## CsCl-type MnPd
OFR2 results
remark: not the ground state
volume: 14.6 Å³ per atom
lab value: volume = 15.63 Å³/atom (diffraction)